First-principles data

[DFT-HSE06] Pb2Zr2N3F3 [Pmmm], at 10 GPa: computed VBM–CBM gap = 0.2 eV
[revPBE] CuPt-ordered Ga₂PAs, lattice fixed to that of Al₂PAs: computed VBM–CBM gap = 1.0 eV [measured: unstrained Ga2PAs (alloy, F-43m): band gap 2.0 eV (300 K)]